PET-OMat-S+D3(BJ) (machine-learned potential) run on wurtzite CdSe (P63mc), -1% uniaxial strain along [0001] finished: volume = 28.6 Å³/atom; vs experimental value: unstrained CdSe (P63mc): volume 28.05 Å³/atom (diffraction)
PET-MAD-S 1.6 (machine-learned potential) run on Zr2Hf2S7Se (Cm) finished: energy of formation = -1.80 eV/atom
PBEsol run on rutile germanium dioxide (P4_2/mnm) finished: calculated smallest direct gap = 1.154 eV; vs experimental value: band gap 4.68 eV (rutile, 10 K, optical absorption)
MACE-MPA-0 (machine-learned potential) run on scandium aluminate (R3c), ε = +3.6% along [11-20], all other strain components zero finished: energy relative to the unstrained cell = 14.24 meV/atom, uniaxial stress, positive in tension = 12.32 GPa
LDA run on ZnSn2CuO4 (P4/nmm) finished: calculated band gap = 0.00 eV
PBE run on IrRu3O8 (P2/m) finished: volume = 10.7 Å³/atom
PBEsol run on ZnCs2S2 (Ibam) (remark: doubtful) finished: hole mass (harmonic mean over directions) = 1.555 m_e
PBE run on manganese(II,III) oxide (F-43m) finished: density = 4.869 g/cm³, mean distance to the nearest neighbour = 2.025 Å, lattice constant a = 8.547 Å, mean distance from the Mn site to its first shell of neighbours = 2.037 Å; vs experimental value: Mn3O4 (hausmannite, I41/amd): density 4.8 g/cm³ (artificial oxide, specific gravity)
LDA run on Au3LiO2 (R-3m) finished: energy of formation = -0.56 eV/atom
PBEsol run on YLu2F9 (P-3m1), +3% uniaxial strain along [11-20] (remark: doubtful) finished: lattice constant a = 3.877 Å, lattice constant c = 12.84 Å, mean distance to the nearest neighbour = 2.195 Å, shortest distance from Lu to its first shell of neighbours = 2.130 Å, longest distance from Lu to its first shell of neighbours = 2.326 Å
PBE+D3(BJ) run on HfSn3Te8 (P2/m) finished: energy of formation = -0.27 eV/atom
PBEsol run on GST (Cm), (001) in-plane biaxial strain of +3% finished: longest distance from Ge to its first shell of neighbours = 3.222 Å, strain normal to the (001) plane = -1.247 %
PBE run on PdAgKBr4 (Pmmm) finished: energy of formation = -0.77 eV/atom
PET-MAD-S 1.6 (machine-learned potential) run on IrRhO4 (Cmmm), (100) in-plane biaxial strain of +2% finished: energy relative to the unstrained cell = 14.76 meV/atom, mean in-plane stress, positive in tension = 10.68 GPa
PBE run on V2Cu3Sb4 (P6_3/mmc) finished: largest spin moment on one atom = 0.000 μB
PET-OMat-S (machine-learned potential) run on TaSi2CGe2 (P3m1) (remark: without LO-TO splitting) finished: top optical phonon = 690 cm-1